First-principles data

Pd4Te7Se (R3)
functional: MACE-MPA-0 (machine-learned potential)
enthalpy of formation: -0.3 eV atom⁻¹

Nb3WS5Te3 (Cm)
functional: PET-OMat-S (machine-learned potential)
remark: doubtful: it includes the strain energy of another functional's geometry
enthalpy of formation: -0.7 eV atom⁻¹

TaW3 (R-3m)
functional: DFT-LDA
remark: doubtful: it includes the strain energy of another functional's geometry
enthalpy of formation: -0.1 eV atom⁻¹

MgV2O6 (C2/m)
functional: BLYP
remark: doubtful: it includes the strain energy of another functional's geometry
enthalpy of formation: -2.7 eV atom⁻¹

ordered NiGe0.5Si0.5 (P2_1/m)
functional: r²SCAN
enthalpy of formation: -0.4 eV atom⁻¹

HfZrSe2Te2 (Pm)
functional: DFT-LDA
remark: doubtful: it includes the strain energy of another functional's geometry
enthalpy of formation: -1.1 eV atom⁻¹

Y2AlSi2 (Immm)
functional: r²SCAN
enthalpy of formation: -0.8 eV atom⁻¹

zinc-blende indium phosphide (F-43m)
functional: AM05
remark: doubtful: it includes the strain energy of another functional's geometry
enthalpy of formation: -0.2 eV atom⁻¹
experimental value: formation enthalpy -75 kJ/mol (298 K, thermochemical tables)

HfZrSe3Te (Pm), two-dimensional structure, 1-layer slab
functional: PBE+D3(BJ)
enthalpy of formation: -1.1 eV atom⁻¹

Pb3Zr2TiO9 (P3m1)
functional: r²SCAN
remark: doubtful: it includes the strain energy of another functional's geometry
enthalpy of formation: -2.7 eV atom⁻¹

K2Ba3Sr3 (R3m)
functional: SevenNet-l3i5 (machine-learned potential)
enthalpy of formation: 0.1 eV atom⁻¹

InAl7N4P4 (Cm)
functional: GGA-PBEsol
enthalpy of formation: -0.7 eV atom⁻¹

PtNiGe2 (Pmn2_1)
functional: PET-OMat-S (machine-learned potential)
enthalpy of formation: -0.4 eV atom⁻¹

Na2LiN3C3O3 (Cm)
functional: PW91
remark: doubtful: it includes the strain energy of another functional's geometry
enthalpy of formation: -1.0 eV atom⁻¹

ordered InAs0.25Sb0.75 (P-43m)
functional: r²SCAN
remark: doubtful: it includes the strain energy of another functional's geometry
enthalpy of formation: -0.3 eV atom⁻¹

VW2Si6 (C2/m)
functional: r2SCAN+SOC
remark: doubtful: it includes the strain energy of another functional's geometry
enthalpy of formation: -0.3 eV atom⁻¹